Benchmark for Pb2TiO(SeO3)2ClF (P21)

Volume: calculated: r2SCAN+rVV10 15.69 Å³/atom; r2SCAN meta-GGA 16.12 Å³/atom | measured: 15.90 Å³/atom (293 K, diffraction)
Band gap: calculated: r2SCAN meta-GGA 2.79 eV; r2SCAN+rVV10 2.74 eV; HSE06 hybrid DFT 3.69 eV | measured: 3.34 eV (monoclinic)
Density: calculated: r2SCAN meta-GGA 5.79 g/cm³; r2SCAN+rVV10 5.95 g/cm³ | measured: 5.867 g/cm³ (monoclinic, calculated from X-ray cell)